Computed values

At the optB88-vdW level, a two-dimensional structure of rhombohedral indium(II) selenide (1 layer) shows an ionization energy of 6.2 eV.
According to TPSS, a two-dimensional structure of SnSb₂Te₄ in R3̄m (2 layers) has an ionization energy of 4.7 eV.
According to LDA, a GaBP₂(112̄0) slab in R3m (3.5 Å film) has an ionization energy of 5.8 eV.
At the PBE level, the (100) surface of BaSrZr2O6 in I-42m (5.9 Å film) shows an ionization energy of 5.0 eV.
At the PBE+D3(BJ) level, a two-dimensional structure of α-anhydrous magnesium chloride (1 layer) shows an ionization energy of 8.2 eV.
At the PBEsol level, a (0001) surface slab of carbon dioxide (CO₂) (about 8 Å thick) shows an ionization energy of 9.2 eV.
According to HSE06@PBE, a two-dimensional structure of diantimony trisulfide (Sb₂S₃) in R3̄m (3 layers) has an ionization energy of 5.7 eV.
At the LDA level, a (010) surface slab of ZrSiN₂F₂ (about 7 Å thick (on the ordered crystal's own axes), with Cl for the outermost F) shows an ionization energy of 6.0 eV.
According to PBEsol, an Al₄AsSb₃(112̄0) slab in R3m (8.5 Å film) has an ionization energy of 5.0 eV.
At the PBE level, a TlGaSeTe(100) slab in P4/mbm (12.7 Å film) shows an ionization energy of 5.4 eV.
According to HSEsol, a rutile titanium(IV) oxide(100) slab (4.6 Å film) has an ionization energy of 9.2 eV. Measurements on TiO2 (P42/mnm) find an ionisation energy of 8 eV ((110) face).
At the HSE06 level, a Pb₃Se₂Te(010) slab in C2/c (19.8 Å film) shows an ionization energy of 5.0 eV.
At the PBE level, a two-dimensional structure of gallium monoselenide (GaSe) shows an ionization energy of 5.8 eV.
At the PBE level, a neutral Ge(Zn) center in a sheet of ZnGeCl₆ (32-atom cell) shows an ionization energy of 6.8 eV.
At the r2SCAN+D4 level, a two-dimensional structure of Al₂SeS in P6₃mc (3 layers) shows an ionization energy of 6.0 eV.
At the PBE+D3(BJ) level, a sheet of SnPtS4 in P2/m (2 layers) shows an ionization energy of 6.1 eV.